{"formula": "orthorhombic ordered W₀.₅Mo₀.₅O₃", "sg": "Cmm2, no. 35", "case": "+2% uniaxial strain along [100], other dimensions held", "xc": "vdW-DF-C09", "remark": "doubtful", "hole effective mass (harmonic mean over directions) [mₑ]": 1.870}
{"formula": "tetragonal SnMgO₂", "sg": "P4mm, no. 99", "xc": "PBE+D3(BJ)", "V/N [Å³/atom]": 17.1}
{"formula": "monoclinic Pt₂RuNiSi₄", "sg": "Pm, no. 6", "xc": "LDA", "remark": "doubtful: it includes the strain energy of another functional's geometry", "heat of formation [eV per atom]": -0.64}
{"formula": "tetragonal FeCo₃PtNi₃", "sg": "P4̄m2, no. 115", "xc": "PBEsol", "theoretical density [g/cm³]": 11.16, "average nearest-neighbour interatomic distance [Å]": 2.479, "a-axis lattice constant [Å]": 3.560, "cell parameter along the c axis [Å]": 7.087, "mean bond length between the Fe site and its 12 nearest neighbours [Å]": 2.484}
{"formula": "L12 lanthanum tristannide", "sg": "Pm3̄m, no. 221", "xc": "TPSS", "average DOS within approximately ±0.2 eV of the Fermi level [states/eV per atom]": 0.591}
{"formula": "trigonal CuNi₂O₃", "sg": "P3̄m1, no. 164", "xc": "PBE", "remark": "doubtful", "spin polarization near E_F [%]": 84.56}
{"formula": "Mo2CoAl", "sg": "F-43m", "xc": "PW91", "remark": "doubtful", "average DOS within approximately ±0.2 eV of the Fermi level [states/eV per atom]": 0.605}
{"formula": "B3 zinc(II) oxide", "case": "-1.5% biaxial strain in the (111) plane", "xc": "PBEsol", "hole effective mass (harmonic mean over directions) [mₑ]": 0.352, "strain energy [meV/atom]": 4.212, "average in-plane stress (tensile positive) [GPa]": -3.634, "observed": "unstrained ZnO (wurtzite, P63mc): hole mass = 0.59 m_e"}
{"formula": "monoclinic Ge₇Se₆Te", "sg": "C2/m, no. 12", "case": "at 3 GPa", "xc": "LAK", "calculated lowest direct bandgap [eV]": 0.325}
{"formula": "trigonal CoNiAs₂", "sg": "P3̄m1, no. 164", "case": "-0.8% uniaxial strain along [11-20]", "xc": "PBE", "average transverse strain [%]": 0.285}
{"formula": "tetragonal Ag₂ZnPbS₄", "sg": "I4̄2m, no. 121", "case": "+2.4% biaxial strain in the (100) plane", "xc": "SevenNet-l3i5 (machine-learned potential)", "strain energy [meV/atom]": 3.267, "average in-plane stress (tensile positive) [GPa]": 0.902}
{"formula": "rhombohedral BiGaN₂", "sg": "R3̄m, no. 166", "xc": "r²SCAN", "V/N [Å³/atom]": 13.0}
{"formula": "rhombohedral germanium monosulfide", "sg": "R3m, no. 160", "case": "-1.5% biaxial strain in the (0001) plane", "xc": "RPBE", "remark": "doubtful: it relaxed to a cell whose proportions differ from the given one's by over 8%", "V/N [Å³/atom]": 22.8, "observed": "unstrained GeS (Pnma): volume = 20.48 Å³/atom (diffraction)"}
{"formula": "orthorhombic ordered W₀.₂₅Mo₀.₇₅S₂", "sg": "Pmm2, no. 25", "case": "+2% biaxial strain in the (010) plane, other dimensions held", "xc": "PBE+D3(BJ)", "hole effective mass (harmonic mean over directions) [mₑ]": 0.631, "strain energy [meV/atom]": 11.46, "average in-plane stress (tensile positive) [GPa]": 5.359}
{"formula": "tetragonal C₅SiN₈", "sg": "I4̄, no. 82", "xc": "PET-OMat-S (machine-learned potential)", "heat of formation [eV per atom]": 0.48}
{"formula": "NbTaSi", "sg": "Ima2", "xc": "MACE-MPA-0 (machine-learned potential)", "remark": "without LO-TO splitting", "top zone-centre optical mode [cm⁻¹]": 355}
{"formula": "In2GaP3", "sg": "Imm2", "case": "+6.75% shear strain between [010] and [001]", "xc": "r²SCAN", "remark": "without LO-TO splitting", "top zone-centre optical mode [cm⁻¹]": 370}
{"formula": "monoclinic ordered PbSe₀.₄Te₀.₆", "sg": "C2/m, no. 12", "case": "+0.5% biaxial strain in the (001) plane", "xc": "MACE-MPA-0 (machine-learned potential)", "V/N [Å³/atom]": 33.6}
{"formula": "rhombohedral ordered YSc₀.₅In₀.₅N₂", "sg": "R3m, no. 160", "case": "+1.5% shear strain between [1-100] and [0001]", "xc": "PBEsol", "hole effective mass (harmonic mean over directions) [mₑ]": 0.424, "strain energy [meV/atom]": 0.879, "shearing stress (τ) [GPa]": 1.441}
{"formula": "tetragonal NbAgSi₂", "sg": "P4/nmm, no. 129", "xc": "PBEsol", "heat of formation [eV per atom]": -0.33}
{"formula": "tetragonal ordered RbSn₀.₅Ge₀.₅I₃", "sg": "P4/mmm, no. 123", "xc": "HSE06", "calculated lowest direct bandgap [eV]": 0.175}
{"formula": "hcp yttrium", "sg": "P6₃/mmc, no. 194", "case": "at 6 GPa", "xc": "PET-MAD-S 1.6 (machine-learned potential)", "V/N [Å³/atom]": 28.9, "observed": "Y (P63/mmc) at ambient pressure: volume = 33.01 Å³/atom (diffraction)"}
{"formula": "orthorhombic ordered FeAs₀.₅Sb₀.₅", "sg": "Amm2, no. 38", "xc": "revPBE", "remark": "doubtful: it includes the strain energy of another functional's geometry", "heat of formation [eV per atom]": 0.16}
{"formula": "tetragonal LaLuAl₂O₆", "sg": "I4̄2m, no. 121", "case": "at 6 GPa", "xc": "PBE", "calculated lowest direct bandgap [eV]": 3.882}